* C2H4S2 (Pna21): r2SCAN+D4 volume 14 Å³/atom
* CoNi2AuIn2 (P-4m2): LDA (remark: not the ground state; doubtful: it includes the strain energy of another functional's geometry) formation energy 0.1 eV per atom
* InAlSe2 (C2/c): r2SCAN formation energy -0.8 eV per atom
* triiron boride (I-42m), -3% equibiaxial strain in (001): r2SCAN total magnetic moment per atom 1.6 Bohr magnetons per atom
* Sr3V2O8 (C2): SOGGA11 (remark: doubtful: it includes the strain energy of another functional's geometry) formation energy -2.4 eV per atom
* Pb6Cd2TeSSe6 (I4mm): r2SCAN unit-cell edge length a 6.138 Å, c-axis length 24.11 Å, D_calc 7.684 g/cm³, average nearest-neighbor distance 2.906 Å
* HfFePd6 (P4/mmm), in the HfTiPd6 lattice: HSE03 theoretical band gap 0.0 eV
* GeSi4 (I41/amd): GFN1-xTB (tight binding) volume 22 Å³/atom
* ZrGeO4 (I41/amd): PBEsol m_e* 0.57 m_e
* Co2Rh3Al4 (Pmmm): PBEsol total magnetic moment per atom 0.4 Bohr magnetons per atom
* bismuth selenoiodide (P21/m), +1% equibiaxial strain in (100): DD-RSH-CAM theoretical minimum direct band gap 2.165 eV [measured: BiSeI (Pnma): smallest direct gap 1.39 eV (film, room-temperature photoluminescence peak)]
* TiPdSi2 (Pmmm): PBEsol volume 14 Å³/atom
* Cu3Ni3Sn2 (Pm), +2.4% biaxial strain in the (010) plane: PBEsol+DMFT maximum long-time d-shell magnetic moment in the paramagnetic phase 0.087 μ_B, largest instantaneous d-shell magnetic moment 0.970 μ_B, quasiparticle mass enhancement 1/Z 1.313
* C7H5Br2NO2 (P-1): HSE06+D3(BJ) theoretical minimum direct band gap 3.843 eV, orientationally averaged effective hole mass (harmonic average) 2.925 m_e
* BaMgLa2O5 (Immm): r2SCAN unit-cell edge length a 3.887 Å, b 6.047 Å, c-axis length 11.88 Å, D_calc 6.176 g/cm³, average nearest-neighbor distance 2.291 Å
* Mg2AlSbN4 (Pmn21), +0.75% uniaxial strain along [001]: PBEsol m_e* 0.22 m_e